compound, symmetry, system, theory, remark, result, measured
Cu₈PtNi, "P4/m, no. 83", (001) plane strained biaxially by +0.8%, DFT-HSE06, -, cell volume per atom 12 Å^3/atom, -
Cu₃NiZr₄, "P4/mmm, no. 123", -, DFT-PBEsol, -, cell volume per atom 17 Å^3/atom, -
CuAuSc, "Cmcm, no. 63", same cell size and shape as ScNiCu, DFT (LDA), -, "near-Fermi-level density of states (DOS, window half-width ≈ 0.2 eV) 0.489 states/eV per atom", -
BiRbSTe, "R3m, no. 160", -, DD-RSH-CAM, -, "calculated direct gap Eg,dir 2.101 eV", -
NaO₂Cl, "Cmcm, no. 63", -, DFT-PBEsol, -, cell volume per atom 15 Å^3/atom, -
BaAsO₃, "Fm3̄m, no. 225", -, DFT-r2SCAN, without LO-TO splitting, highest phonon wavenumber at q = 0 (without LO–TO splitting) 580 cm-1, -
SnCdPbS₃, "P3m1, no. 156", -, DFT (LDA), -, formation enthalpy -0.6 eV atom⁻¹, -
PtGe₂ (platinum digermanide), "Fm3̄m, no. 225", same cell size and shape as PtSn₂, rMS-RPBEl, -, "near-Fermi-level density of states (DOS, window half-width ≈ 0.2 eV) 0.514 states/eV per atom; mean Fermi speed 7.279 10⁵ m/s", -
KCs₂OBr, "P4/mmm, no. 123", -, MN12-SX, "doubtful: the run may have ended in a false, metastable or unconverged electronic or spin state", "calculated direct gap Eg,dir 0.785 eV", -
AuSn₃N, "Pm3̄m, no. 221", -, DFT-HSE06, -, cell volume per atom 20 Å^3/atom, -
TeO₃ (tellurium(VI) oxide), "R3̄c, no. 167", at 4 GPa, DFT (LDA), -, cell volume per atom 11 Å^3/atom, TeO3 (R-3c) at ambient pressure: volume = 11.35 Å³/atom (diffraction)
Pb₄SSe₃, "R3m, no. 160", -, DFT-HSE06, -, calculated bandgap energy 1.4 eV, -
MoV₂Si, "P4₂/mmc, no. 131", -, LAK, doubtful: it includes the strain energy of another functional's geometry, formation enthalpy -0.4 eV atom⁻¹, -
Al₂VTi, "P4/mmm, no. 123", -, RPA@r2SCAN, -, formation enthalpy -0.3 eV atom⁻¹, -
Co₃YB₂, "P6/mmm, no. 191", at 10 GPa, DFT-PBEsol, -, calculated bandgap energy 0.0 eV, "Co3YB2 (P6/mmm) at ambient pressure: band gap = 0 eV (a metal, no gap)"
Co₂NdMgP₂, "P3̄m1, no. 164", -, BEEF-vdW, -, cell volume per atom 15 Å^3/atom, -
Bi₂SrO₄, "C2/m, no. 12", uniaxially strained by +2% along [001], PET-MAD-S 1.6+D3(BJ) (machine-learned potential), -, cell volume per atom 18 Å^3/atom, -
TiGeTe₄, "P2₁2₁2, no. 18", -, MACE-MPA-0 (machine-learned potential), -, shear modulus (VRH average) 13.82 GPa; Young's modulus (Voigt–Reuss–Hill average) 37.10 GPa; frequency of the highest optical mode at Γ in the computed cell 173.6 cm-1; νH 0.342; longitudinal wave velocity of the polycrystalline aggregate 3.079 km/s; polycrystalline shear wave velocity 1.508 km/s, -
ZnMg₂N₂, "I4/mmm, no. 139", at 8 GPa, DFT-r2SCAN, -, cell volume per atom 11 Å^3/atom, -
SnAg₂Sb, "Fm3̄m, no. 225", -, MS-PBEl, -, cell volume per atom 22 Å^3/atom, -
TiP₂S₆, "R3, no. 146", -, r2SCAN+D3(BJ)-ATM, -, cell volume per atom 22 Å^3/atom, TiP2S6 (Fdd2): volume = 24.13 Å³/atom (diffraction)
SnThK₂Se₃S, "Pm, no. 6", -, DFT-r2SCAN, -, cell volume per atom 31 Å^3/atom, -
ScCsS₂, "R3̄m, no. 166", -, LAK, -, CBM effective mass 0.54 m₀, -
Ge3Si5, I-42m, -, DFT-r2SCAN, -, cell volume per atom 21 Å^3/atom, -
TiNb2Au9, P-3m1, -, DFT-PBEsol, -, spin polarization around the Fermi energy 18.91 %, -
Cs3RbBr4, Cmmm, +1% uniaxial strain along [001], DFT-PBEsol, -, lowest zone-center optical phonon frequency (negative if imaginary) 25.05 cm-1; average ε∞ 2.636; isotropically averaged refractive index n(λ → ∞) 1.624, -
InS (indium(II) sulfide), "Cmcm, no. 63", -, DFT-r2SCAN, -, cell volume per atom 22 Å^3/atom, InS (Pnnm): volume = 23.29 Å³/atom (diffraction)
AlCu₄Y, "F4̄3m, no. 216", -, DFT-PBEsol, doubtful, electron-phonon interaction constant lambda 0.097; electron mean free path at 300 K 23.62 nm, -
Cu₂B₂SSe₃, "C2, no. 5", -, r2SCAN+D3(BJ), doubtful: it includes the strain energy of another functional's geometry, formation enthalpy -0.3 eV atom⁻¹, -
InLiRb₂F₆, "Fm3̄m, no. 225", -, WC, -, cell volume per atom 15 Å^3/atom, -
CdMgSTe, "R3m, no. 160", -, DFT-r2SCAN, without LO-TO splitting, highest phonon wavenumber at q = 0 (without LO–TO splitting) 269 cm-1, -
MgIn₂S₄ (magnesium thioindate), "P4̄2m, no. 111", -, BLYP, -, εs 9, -